{"compound": "tetragonal In5As2Sb3", "space_group": "I-4m2", "method": "PET-OMAD-S (machine-learned potential)", "volume per atom [Å³/atom]": 32}
{"compound": "monoclinic HfZrO4", "space_group": "P21/m", "method": "GGA-PBE", "volume per atom [Å³/atom]": 11}
{"compound": "cubic NbN", "space_group": "Fm-3m", "method": "SevenNet-l3i5 (machine-learned potential)", "volume per atom [Å³/atom]": 11, "measured": "volume 10.50 Å³/atom (diffraction)"}
{"compound": "orthorhombic VCr3B3C", "space_group": "Amm2", "method": "PET-OMat-S (machine-learned potential)", "volume per atom [Å³/atom]": 8}
{"compound": "hexagonal NaBeAs", "space_group": "P63/mmc", "method": "GGA-PBEsol", "volume per atom [Å³/atom]": 19, "measured": "volume 18.85 Å³/atom (diffraction)"}
{"compound": "PbBi", "space_group": "P21/m", "method": "PET-OMAD-S (machine-learned potential)", "remark": "doubtful", "volume per atom [Å³/atom]": 31}
{"compound": "orthorhombic Al3P2As", "space_group": "Pmn21", "method": "DFT-LDA", "volume per atom [Å³/atom]": 21}
{"compound": "Zn2SnGeN4", "space_group": "Pc", "method": "GGA-PBEsol", "volume per atom [Å³/atom]": 12}
{"compound": "marcasite-type RuSb2", "method": "GGA-PBE", "volume per atom [Å³/atom]": 22, "measured": "volume 21.05 Å³/atom (diffraction)"}
{"compound": "tetragonal Mo5As4", "space_group": "I4/m", "method": "PET-OMat-S (machine-learned potential)", "volume per atom [Å³/atom]": 17}
{"compound": "hcp Rh", "space_group": "P63/mmc", "method": "GGA-PBEsol", "volume per atom [Å³/atom]": 14, "measured": "Rh (Fm-3m): volume 13.75 Å³/atom (diffraction)"}
{"compound": "Na2Te", "space_group": "I4/mmm", "method": "PET-MAD-S 1.6+D3(BJ) (machine-learned potential)", "volume per atom [Å³/atom]": 31, "measured": "Na2Te (Fm-3m): volume 32.60 Å³/atom (diffraction)"}
{"compound": "rhombohedral Nb2CN", "space_group": "R-3m", "method": "PET-OMAD-S (machine-learned potential)", "volume per atom [Å³/atom]": 11}
{"compound": "monoclinic Ge4STeSe2", "space_group": "Pm", "method": "r²SCAN+rVV10", "volume per atom [Å³/atom]": 24}
{"compound": "TiS2", "space_group": "P-3m1", "method": "PBE+D3(BJ)", "volume per atom [Å³/atom]": 18, "measured": "volume 19.14 Å³/atom (diffraction)"}
{"compound": "hexagonal ScCuSi", "space_group": "P-62m", "method": "vdW-DF2", "volume per atom [Å³/atom]": 17}
{"compound": "monoclinic Zn4SeS3", "space_group": "Cm", "method": "Stillinger-Weber (force field)", "volume per atom [Å³/atom]": 21}
{"compound": "monoclinic ZrGeSi4N8", "space_group": "Pm", "method": "GGA-PBE", "volume per atom [Å³/atom]": 12}
{"compound": "TiNi2Al3", "space_group": "P-3m1", "method": "GGA-PBE", "volume per atom [Å³/atom]": 14}
{"compound": "orthorhombic CoNiB2", "space_group": "Pmn21", "method": "MACE-MPA-0 (machine-learned potential)", "volume per atom [Å³/atom]": 8}
{"compound": "monoclinic HfNbSe4", "space_group": "P2/m", "method": "PBE+D3(BJ)", "volume per atom [Å³/atom]": 22}
{"compound": "vacancy-ordered double perovskite Cs2TeCl6", "method": "SevenNet-l3i5 (machine-learned potential)", "volume per atom [Å³/atom]": 35, "measured": "volume 31.69 Å³/atom (diffraction)"}
{"compound": "rhombohedral Cd2PI", "space_group": "R3m", "method": "PET-MAD-S 1.6 (machine-learned potential)", "volume per atom [Å³/atom]": 32}
{"compound": "orthorhombic WGeSi", "space_group": "Fmm2", "method": "GGA-PBE", "volume per atom [Å³/atom]": 15}
{"compound": "orthorhombic IrSi", "method": "DFT-LDA", "volume per atom [Å³/atom]": 14, "measured": "volume 13.99 Å³/atom (diffraction)"}
{"compound": "orthorhombic MoReS2Te2", "space_group": "Imm2", "method": "GGA-PBEsol", "volume per atom [Å³/atom]": 21}
{"compound": "rock-salt NaBr", "method": "PET-MAD-S 1.6+D3(BJ) (machine-learned potential)", "volume per atom [Å³/atom]": 26, "measured": "volume 26.64 Å³/atom (diffraction)"}
{"compound": "monoclinic BiAsSb2S6", "space_group": "Cm", "method": "PET-OMat-S+D3(BJ) (machine-learned potential)", "volume per atom [Å³/atom]": 24}
{"compound": "orthorhombic Ti2MoSi6", "space_group": "C222", "method": "r²SCAN", "volume per atom [Å³/atom]": 14}
{"compound": "tetragonal CuPt", "space_group": "P4/mmm", "method": "MACE-MPA-0 (machine-learned potential)", "volume per atom [Å³/atom]": 14}
{"compound": "orthorhombic CaCl2", "space_group": "Pnnm", "method": "r²SCAN", "volume per atom [Å³/atom]": 28, "measured": "volume 28.09 Å³/atom (diffraction)"}
{"compound": "Ti3MoN2", "space_group": "Imm2", "method": "PET-OMat-S (machine-learned potential)", "volume per atom [Å³/atom]": 13}